Simulation summary

PET-MAD-S 1.6 (machine-learned potential) predicts that TiNbSi (space group P3m1, #156) has a wavenumber of the lowest-lying optical phonon at the Brillouin zone centre (negative if imaginary) of 189.3 cm⁻¹. Experimentally, LuH2 (Fm-3m) has a volume of 10.62 Å³/atom (diffraction). r²SCAN predicts that fluorite-type lutetium dihydride has a V/N of 10.4 Å3/atom. optB88-vdW gives low-temperature LaIr2Si2 a DOS within ~0.2 eV of EF of 0.374 states/eV per atom. In the lab, ZnO (P63mc) shows a band gap of 3.35 eV (300 K). LDA+U predicts that wurtzite ZnO (space group P63mc) has a calculated smallest valence-to-conduction band gap at the same k-point of 1.214 eV. LDA gives Al2PSb (space group P-4m2, #115) ([001] axis strained uniaxially by -0.75%) a calculated smallest valence-to-conduction band gap at the same k-point of 0.522 eV. In experiments on AlSb (F-43m), the hole mass is 0.4 m_e (mean value). LAK gives wurtzite aluminum antimonide a hole effective mass mh* harmonically averaged over directions of 0.225 m₀. As measured, CdSe (wurtzite, P63mc) has a thermal conductivity of 0.09 W/(cm K) (300 K). GGA-PBEsol predicts that zinc-blende cadmium selenide (space group F-43m, #216) has an average κL at 300 K of 8.603 W m-1 K-1 and a mean phonon thermal conductivity κph at 300 K, excluding phonon-isotope scattering of 8.901 W m-1 K-1. When YZn (Pm-3m) is measured, the resistivity is 30 μΩ cm (β' (ordered beta-brass type), single crystal, 298 K, approximate value). r²SCAN predicts that CsCl-type YZn has an electrical resistivity at 300 K of 40.1 μΩ cm.